| Compound | Symmetry | System | Theory | Volume [Å³ per atom] | measured |
|---|---|---|---|---|---|
| magnesium sulphide | R3m | - | r²SCAN | 22.7 | MgS (Fm-3m): volume = 17.61 Å³/atom (diffraction) |
| Pt5Mn | Cmmm | - | HSEsol | 14.7 | - |
| calcium monoaluminate | P2_1/m | +1.2% uniaxial strain along [100] | GGA-PBEsol | 10.4 | unstrained CaAl2O4 (P21/c): volume = 12.73 Å³/atom (diffraction) |
| Si2Al | P4/mmm | - | SCAN | 15.3 | - |
| Bi3SbSe6 | R3m | - | LDA | 26.8 | - |
| wolframite-type scandium orthoniobate | P2/c | - | GGA-PBEsol | 11.5 | - |
| scandium monoselenide | P-6m2 | - | SOGGA | 19.7 | ScSe (Fm-3m): volume = 20.09 Å³/atom (diffraction) |
| Sc4As3S | Cmmm | -1% biaxial strain in the (001) plane | r²SCAN | 19.5 | - |